Crystal, Symmetry, System, Theory, Remark, Result, experiment
cubic MgAgInSn, F-43m, in the unit cell of MgAgHgSn, PBE, -, density of states within about 0.2 eV of the Fermi level 0.355 states/eV per atom; mean Fermi velocity 8.922 10⁵ m/s, -
AlFeP2S6, -, freestanding sheet, PBE, -, net magnetic moment 0.3 μB/atom, -
triclinic lutetium orthotantalate, P1, -, MACE-MPA-0 (machine-learned potential), -, transverse speed of sound in a polycrystal 2.668 km/s; elastic Debye temperature 379.9 K, -
rhombohedral La2CCl, R-3m, -, r2SCAN, doubtful: it includes the strain energy of another functional's geometry, formation energy -1.3 eV/atom, -
monoclinic Ga6Se5S, Cm, -, LDA, -, hole mass (harmonic mean over directions) 0.242 m_e, -
tetragonal SnGe, I-4m2, -, LDA, -, density of states within about 0.2 eV of the Fermi level 0.424 states/eV per atom; mean Fermi velocity 12.81 10⁵ m/s, -
rhombohedral HfSSe, R3m, -, PBE0@PBE, -, theoretical smallest direct gap 2.503 eV, -
tetragonal silicon(IV) oxide, I4/mmm, -, non-SCC DFTB (tight binding), -, volume 17 Å³/atom, SiO2 (P3121): volume = 12.62 Å³/atom (diffraction)
tetragonal Si2CGe, P-4m2, -3% uniaxial deformation along [100], PET-MAD-S 1.6 (machine-learned potential), -, volume 15 Å³/atom, -
cubic Cu3Ga, Pm-3m, in the unit cell of Ni3Ga, LDA, -, density of states within about 0.2 eV of the Fermi level 0.264 states/eV per atom; mean Fermi velocity 11.45 10⁵ m/s, -
orthorhombic MnNi, Amm2, -, MEAM (force field), -, volume 12 Å³/atom, MnNi (P4/mmm): volume = 11.89 Å³/atom (diffraction)
β-trisilicon tetranitride, -, at p = 10 GPa, r2SCAN, -, theoretical band gap 5.1 eV, Si3N4 (amorphous) at ambient pressure: band gap = 5.0 eV (approximate value)